DFT results

formula; space group; system; method; volume [Å³ per atom]; experimental value
BN; P-6m2; at 8 gigapascals; r²SCAN+rVV10; 7.8; BN (F-43m) at ambient pressure: volume = 5.91 Å³/atom (diffraction)
intermetallic WCu; R-3m; -; DFT (PBEsol); 13.9; -
palladium silicide Pd2Si; P-62m; under uniaxial strain of -1.2% in the [1-100] direction; DFT (PBEsol); 13.9; unstrained Pd2Si (P-62m): volume = 13.94 Å³/atom (diffraction)
LiSrZrNbO6; F-43m; -; DFT (r2SCAN); 13.3; -
cadmium zinc sulfide CdZnS2; P3m1; -; DFT (PBEsol); 21.9; -
intermetallic FeAl; Pm-3m; -; PBE+D2; 11.5; volume = 12.32 Å³/atom (diffraction)
monoclinic Ba2BiTaO6; -; biaxially strained by -0.5% in the (100) plane; DFT (PBEsol); 15.6; -
intermetallic Rh2Sn; Pnma; under uniaxial strain of +2% in the [010] direction; PET-OMat-S (machine-learned potential); 16.3; unstrained Rh2Sn (Pnma): volume = 15.94 Å³/atom (diffraction)
magnesium oxide MgO; P63mc; -; SevenNet-0 (machine-learned potential); 12.3; MgO (Fm-3m): volume = 9.35 Å³/atom (300 K, diffraction)
SnPb2SeTe2; Imm2; -; SevenNet-0 (machine-learned potential); 33.3; -
D022 VAl3; -; -; PET-MAD-S 1.6 (machine-learned potential); 14.4; -
GeSiO4; Cmmm; under uniaxial strain of +1% in the [001] direction; PBE+D3(BJ); 8.7; -